Formula, Symmetry, Case, Method, Remark, Maximum zone-center phonon frequency (no LO-TO splitting) [cm-1], observed
Rb2CrBr4, I4/mmm, -, PET-OMat-S (machine-learned potential), without LO-TO splitting, 199, -
Ti2VAu, Ama2, -, PET-OMAD-S (machine-learned potential), without LO-TO splitting, 309, -
ordered Zr2Si0.5Ge0.5, Imma, -, PBEsol, without LO-TO splitting, 329, -
ZrGaAl, Pmma, -, PBEsol, doubtful: it relaxed to a cell whose proportions differ from the given one's by over 8%; without LO-TO splitting, 455, -
ZrRh2Li, P4/mmm, applied [110]–[001] shear of +3.6%, MACE-MPA-0 (machine-learned potential), without LO-TO splitting, 417, -
PbO2, Pnnm, at 3 GPa, PBEsol, without LO-TO splitting, 632, PbO2 (P42/mnm) at ambient pressure: highest zone-centre phonon = 653 cm⁻¹ (Raman)
Mg3Rh2PtIn3, P-62m, -, PBEsol, without LO-TO splitting, 315, -
ScCo, Pm-3m, -, PBEsol, without LO-TO splitting, 224, -